Calculated properties

## fluorite-type PtSn2, -3% uniaxial strain along [111]
PBEsol results
DOS near EF (about ±0.2 eV): 0.358 states/eV per atom
mean magnitude of the group velocity on the Fermi surface: 8.414 10⁵ m/s
Drude ħω_p (rms average over x, y and z): 5.896 eV
ab-plane unscreened plasma frequency: 5.971 eV
c-axis Drude plasma frequency: 5.744 eV
ρ0λ averaged over transport directions: 13.62 10⁻¹⁶ Ω m²

## Na2PtH4 (space group I4/mmm), +2% biaxial strain in the (001) plane
PBEsol results
lattice parameter along the a axis: 5.296 angstrom
lattice parameter c: 6.573 angstrom
density ρ: 4.415 g/cm³
avg. NN distance rNN: 1.893 angstrom
min. Na–1NN distance: 2.501 angstrom
distance from Na to its farthest first-shell neighbor: 2.501 angstrom
experiment: unstrained Na2PtH4 (I4/mmm): a = 5.274, c = 6.788 Å (powder diffraction)

## fcc metallic lithium
LDA results
bulk modulus B0: 15 GPa
experiment: Li (phase not stated): bulk modulus = 11.6 GPa (measurement temperature between 1 and 300 K)

## SrGaSnH (space group P3m1), +1.6% biaxial strain in the (0001) plane, other dimensions held
MACE-MPA-0 (machine-learned potential) results
frequency of the lowest Γ-point optical mode (negative values denote imaginary frequencies): 91.49 1/cm

## indium monophosphide (InP), at 4 GPa
PET-OMAD-S (machine-learned potential) results
vL (polycrystal): 4.953 km/s
polycrystalline transverse sound velocity: 2.436 km/s
Debye characteristic temperature from elastic data: 282.1 K
experiment: InP (zincblende, F-43m) at ambient pressure: longitudinal speed of sound = 5.13 km/s (300 K), transverse speed of sound = 3.1 km/s (300 K), Debye temperature = 321 K (300 K)

## ordered Sc0.5Al0.5YN2 (space group Cmmm), on the lattice of ScIn2AlN4
PET-OMAD-S (machine-learned potential) results
frequency of the lowest Γ-point optical mode (negative values denote imaginary frequencies): -185.4 1/cm

## ordered YSe0.5S0.5 (space group P4/mmm)
PET-OMAD-S (machine-learned potential) results
bulk modulus B0: 95 GPa

## antifluorite Li2S (space group Fm-3m), -1% uniaxial strain along [111]
PBE results
total energy per atom referenced to zero strain: 0.386 meV/atom
uniaxial stress (tension positive): -0.802 GPa